Simulation summary

## gallium arsenide, under biaxial strain of -0.8% in the (001) plane
DFT-PBE results
ρ_calc: 5.108 g/cm3
mean nearest-neighbour distance: 2.481 Å
shortest bond length from Ga to its first coordination sphere: 2.481 Å
distance from gallium to the furthest atom in its first coordination sphere: 2.481 Å
strain perpendicular to the (001) plane: 0.666 %
experiment: unstrained GaAs (zincblende, F-43m): density 5.35 g/cm³ (300 K)

## tetragonal TiTaNbN3 (I4mm)
DFT-PBEsol results
ρ_calc: 9.927 g/cm3
mean nearest-neighbour distance: 2.123 Å
lattice parameter along the a axis: 3.064 Å
lattice constant c: 12.96 Å
mean N-site bond distance (CN = 6): 2.165 Å

## rhombohedral Li3In2 (R-3m)
DFT (r2SCAN) results
ρ_calc: 4.418 g/cm3
lattice parameter along the a axis: 4.729 Å
lattice constant c: 14.58 Å
mean In-site bond distance (CN = 14): 3.095 Å
experiment: a = 4.74, c = 14.7 Å (single crystal, single-crystal X-ray diffraction)

## orthorhombic YMoPt2 (Amm2)
DFT-PBEsol results
ρ_calc: 13.57 g/cm3
mean nearest-neighbour distance: 2.763 Å
lattice parameter along the a axis: 4.523 Å
b lattice parameter: 2.959 Å
lattice constant c: 10.51 Å
mean Mo-site bond distance (CN = 7): 2.798 Å

## tetragonal Cs2AgYBr6 (P4/mmm)
DFT-PBEsol results
ρ_calc: 4.427 g/cm3
mean nearest-neighbour distance: 2.915 Å
lattice parameter along the a axis: 5.531 Å
lattice constant c: 11.55 Å
mean Y-site bond distance (CN = 6): 2.747 Å

## Al4SbAs3 (P-43m), +3% uniaxial strain along [001]
DFT-PBE results
ρ_calc: 3.712 g/cm3
mean nearest-neighbour distance: 2.533 Å
shortest bond length from As to its first coordination sphere: 2.518 Å
distance from arsenic to the furthest atom in its first coordination sphere: 2.521 Å
mean lateral strain ε_lat: -0.915 %

## rhombohedral NaCu3O2 (R-3m)
DFT-PBEsol results
ρ_calc: 4.718 g/cm3
mean nearest-neighbour distance: 1.888 Å
lattice parameter along the a axis: 6.003 Å
lattice constant c: 8.312 Å
mean Na-site bond distance (CN = 2): 2.191 Å

## CdHg2Zn3S6 (Cm)
DFT-PBEsol results
ρ_calc: 5.650 g/cm3
mean nearest-neighbour distance: 2.390 Å
lattice parameter along the a axis: 20.81 Å
b lattice parameter: 3.939 Å
lattice constant c: 6.470 Å
lattice parameter β (conventional cell): 90.07 deg